First-principles data

- Au2MgLi (Cmmm): DFT (r2SCAN) density 10.94 g/cm³, mean distance to the nearest neighbour 2.736 Å, mean distance from Li to its 14 nearest neighbours 2.915 Å
- AlNiSr2 (R3m): DFT (PBEsol) formation energy -0.17 eV per atom
- cubic tin dioxide (Pa-3), uniaxial [111] strain of +1%: hybrid DFT (HSE06) lattice constant a 5.095 Å, density 7.571 g/cm³, mean distance to the nearest neighbour 2.076 Å, shortest distance from Sn to its first shell of neighbours 2.072 Å, longest distance from Sn to its first shell of neighbours 2.092 Å, mean transverse strain -0.265 % [experimental value: unstrained SnO2 (P42/mnm): density = 7 g/cm³ (288 to 298 K)]
- ZnPd6Mo (P4/mmm): MACE-MPA-0 (machine-learned potential) bulk modulus 176 GPa
- Cu2ScAlSe4 (I-42m), +1% biaxial strain in the (001) plane: PET-MAD-S 1.6 (machine-learned potential) volume 22.9 Å³ per atom
- Cu5Y (F-43m): SOGGA volume 13.8 Å³ per atom [experimental value: Cu5Y (P6/mmm): volume = 14.76 Å³/atom (diffraction)]
- GaAl2As3 (P3m1), +2.4% biaxial strain in the (11-20) plane, other dimensions held: hybrid DFT (HSE06) computed band gap 1.56 eV
- Li2CsKS2 (P4mm): mBEEF volume 24.8 Å³ per atom